{"formula": "LiNbO3-type zinc metagermanate", "sg": "R3c", "case": "substitutional Se impurity at the Ge site, 1 of 8 replaced", "xc": "B3LYP", "calculated largest gap near EF [eV]": 3.323, "calculated highest occupied to lowest unoccupied eigenvalue gap [eV]": 3.323}
{"formula": "TaW2S5Se", "sg": "Cm", "case": "P substituting for S (site 3 of 3), 5% P", "xc": "BEEF-vdW", "density of states N(E) averaged over approximately EF ± 0.4 eV [states/eV per atom]": 0.439}
{"formula": "orthorhombic CrEuO₃(100) slab", "sg": "Pnma", "case": "8.1 Å thick layer", "xc": "DFT (PBEsol)", "remark": "not the ground state", "density of states N(E) averaged over approximately EF ± 0.2 eV [states/eV per atom]": 1.195, "DOS spin polarization near EF [%]": 100, "max. atomic spin moment ms [μB]": 6.377}
{"formula": "Ca4Au3Sb", "sg": "I4/mmm", "xc": "hybrid DFT (HSE06)", "density of states N(E) averaged over approximately EF ± 0.4 eV [states/eV per atom]": 0.381}
{"formula": "monoclinic ordered InAs₀.₅Sb₀.₅", "sg": "C2/m", "xc": "DFT (r2SCAN)", "density of states N(E) averaged over approximately EF ± 0.2 eV [states/eV per atom]": 0.514}
{"formula": "Y4Ag2ZnAl", "sg": "R-3m", "case": "(10-10) surface, 4.4 Å film", "xc": "rev-vdW-DF2", "remark": "doubtful: it includes the strain energy of another functional's geometry", "surface energy per unit area [J/m^2]": 1.28}
{"formula": "cubic In₄Ni₄Co₄Zr₃Hf", "sg": "P4̄3m", "xc": "DFT (PBEsol)", "atomic volume [Å3/atom]": 14.9}
{"formula": "Ge4SiC", "sg": "I-4m2", "case": "neutral Si interstitial, 30-atom cell", "xc": "GFN1-xTB (tight binding)", "density of states N(E) averaged over approximately EF ± 0.4 eV [states/eV per atom]": 0.063}
{"formula": "Y2ScAlO6", "sg": "P21/c", "xc": "DFT (r2SCAN)", "atomic volume [Å3/atom]": 11.2}
{"formula": "C54 Al₂Ru(100) slab", "case": "10.6 Å thick layer", "measured": "bulk Al2Ru (Fddd): band gap = 0.3 eV (polycrystal, 95% dense, Arrhenius fit of resistivity above 500 K)", "xc": "HSE12", "calculated bandgap energy [eV]": 0.00}
{"formula": "triclinic RbCl₃(100) slab", "sg": "P1̄", "case": "22.0 Å thick layer", "xc": "hybrid DFT (HSE06)", "electron affinity χ [eV]": 3.84}
{"formula": "chromium selenide bromide", "case": "substitutional Sb impurity at the Se site in a sheet, 1 of 12 replaced", "xc": "r²SCAN+rVV10", "total spin moment per cell [μB]": 37, "max. atomic spin moment ms [μB]": 3.227}
{"formula": "orthorhombic ordered CdS₀.₂Te₀.₈", "sg": "Imm2", "xc": "DFT (PBEsol)", "atomic volume [Å3/atom]": 32.0}
{"formula": "monoclinic LaCaBaN₂", "sg": "P2/m", "xc": "r²SCAN+rVV10", "remark": "doubtful: it includes the strain energy of another functional's geometry", "mixing energy relative to Ca₂LaN₂ and Ba₂LaN₂ in the R3̄m structure [meV atom⁻¹]": 10.28}
{"formula": "Au2GaSb", "sg": "I-42d", "case": "(110) surface, 9.6 Å film", "xc": "DFT (PBEsol)", "density of states N(E) averaged over approximately EF ± 0.2 eV [states/eV per atom]": 0.444}
{"formula": "trigonal AlGaIn₄N₆", "sg": "P3", "case": "neutral In vacancy defect (site 1 of 2), 36-site supercell", "xc": "r²SCAN+D3(BJ)", "calculated largest gap near EF [eV]": 0.238, "calculated highest occupied to lowest unoccupied eigenvalue gap [eV]": 0.238}
{"formula": "orthorhombic NbZr₃C₄", "sg": "Cmmm", "case": "neutral C vacancy defect (next to 1 Nb and 5 Zr), 32-site supercell", "xc": "r²SCAN+SOC", "density of states N(E) averaged over approximately EF ± 0.4 eV [states/eV per atom]": 0.230}
{"formula": "monoclinic Al₂In₄Sr₃(010) slab", "sg": "C2/m", "case": "4.9 Å thick layer", "xc": "hybrid DFT (HSE06)", "vacuum work function [eV]": 2.86}
{"formula": "Rh3Al4", "sg": "R-3m", "case": "(0001) surface, 13.4 Å film", "xc": "DFT (LDA)", "vacuum work function [eV]": 4.60}
{"formula": "monoclinic Pd₂PtSrAs", "sg": "C2/m", "case": "substitutional La impurity at the Sr site, 1 of 6 replaced", "xc": "AM05", "density of states N(E) averaged over approximately EF ± 0.4 eV [states/eV per atom]": 0.470}
{"formula": "rhombohedral NbTa₃Li₃CsS₁₂", "sg": "R3̄", "xc": "hybrid DFT (HSE06)", "remark": "doubtful: the cell and its end members may not have kept one structure", "mixing energy relative to CsLi₃Ta₄S₁₂ and CsLi₃Nb₄S₁₂ in the Im3̄ structure [meV atom⁻¹]": -0.107}
{"formula": "tetragonal manganese disilicide(001) slab", "sg": "I4/mmm", "case": "11.0 Å thick layer", "xc": "DFT (LDA)", "vacuum work function [eV]": 4.72}
{"formula": "rhombohedral CoTeS₂", "sg": "R3̄m", "case": "neutral antisite Co on the S sublattice, 28-site supercell", "xc": "r²SCAN+rVV10", "density of states N(E) averaged over approximately EF ± 0.4 eV [states/eV per atom]": 0.383}
{"formula": "monoclinic CuFrAs", "sg": "C2/m", "xc": "PET-MAD-S 1.6 (machine-learned potential)", "wavenumber of the lowest-lying optical phonon at the Brillouin zone centre (negative if imaginary) [cm^-1]": 33.31}
{"formula": "trigonal NiTeS", "sg": "P3m1", "case": "2D sheet, 4 monolayers", "xc": "r²SCAN+D3(BJ)", "remark": "doubtful", "vacuum work function [eV]": 4.50}
{"formula": "trigonal Sn₄HfSe₁₀", "sg": "P3̄m1", "xc": "r²SCAN+D3(BJ)", "calculated largest gap near EF [eV]": 0.821, "calculated highest occupied to lowest unoccupied eigenvalue gap [eV]": 0.821}
{"formula": "hexagonal Ni₆VGe₆", "sg": "P6/mmm", "xc": "PET-OMat-S (machine-learned potential)", "remark": "without LO-TO splitting", "top zone-centre optical mode [cm^-1]": 352}
{"formula": "hexagonal TaTi₂B₆", "sg": "P6/mmm", "case": "substitutional C impurity at the B site, 1 of 18 replaced", "xc": "r²SCAN+SOC", "remark": "doubtful", "substitutional energy [eV]": 2.13}
{"formula": "trigonal ZnCo₂ScGe₂", "sg": "P3̄m1", "xc": "DFT (r2SCAN)", "formation energy from the elements [eV per atom]": -0.35}
{"formula": "C15 NbCo2", "sg": "Fd-3m", "case": "La substituting for Nb, 1 in 8", "xc": "PBEsol+DMFT", "max. long-lived d moment (PM state) [μB]": 0.249, "instantaneous d-shell moment (maximum over sites) [μB]": 1.761}
{"formula": "orthorhombic Ga₄PdPt₃Ba₂", "sg": "C222", "xc": "HSE12", "density of states N(E) averaged over approximately EF ± 0.4 eV [states/eV per atom]": 0.412}
{"formula": "BaSn2Ge", "sg": "I-42m", "xc": "WC", "density of states N(E) averaged over approximately EF ± 0.4 eV [states/eV per atom]": 0.482}